Simulation summary

When In4P (P-3m1) is calculated with TM, the formation energy is 0.01 eV atom⁻¹. When hexagonal HfFe₆Ge₆ (P6/mmm) is calculated with PBEsol, the a-axis lattice constant is 4.965 angstrom, the c-axis lattice parameter is 7.951 angstrom, the ρ_calc is 9.287 g cm⁻³, the average nearest-neighbor distance is 2.479 angstrom, the shortest Ge–neighbor distance in the first coordination shell is 2.443 angstrom and the largest Ge–ligand distance in the first coordination shell is 2.713 angstrom. When HfFe6Ge6 (P6/mmm) is measured, a = 5.059, c = 8.046 Å (powder X-ray diffraction). When monoclinic ordered Cd₂Sn₀.₅Si₀.₅O₄ (P2/m) (at 1.5 GPa) is calculated with r2SCAN (remark: doubtful), the harmonic average of the effective mass of holes over crystal directions is 5.565 m0. We ran LAK on cubic Xe (Im3̄m) and found that its photon energy at which the absorption coefficient reaches 10 μm⁻¹ is 7.133 eV, its optical reflectance for 589 nm light is 3.919 %, its n at 589 nm is 1.494, its extinction coefficient κ (λ = 589 nm) is 0.000, its n at 193 nm is 1.799 and its extinction coefficient κ (λ = 193 nm) is 0.012. Measurements on Xe (solid, Fm-3m) find a refractive index of 1.49 (at 488 nm, 60 K). When cubic NaSr₄Ta₃O₁₂ (Im3̄m) is calculated with HSE06, the calculated energy gap is 4.73 eV. We ran r2SCAN on trigonal In₃Ga₃Sb₂As₄ (P3m1) and found that its ρ_calc is 5.468 g cm⁻³, its average nearest-neighbor distance is 2.582 angstrom, its a-axis lattice constant is 4.256 angstrom, its c-axis lattice parameter is 21.24 angstrom and its average distance from the Sb site to its 4 nearest neighbors is 2.734 angstrom. When monoclinic ZrSeTe (P2₁/m) is calculated with LDA, the near-Fermi-level density of states (DOS, window half-width ≈ 0.2 eV) is 0.188 states/eV per atom. We ran LDA on rhombohedral MnNi₂Al₄ (R3̄m) (remark: doubtful: it includes the strain energy of another functional's geometry) and found that its formation energy is -0.51 eV atom⁻¹.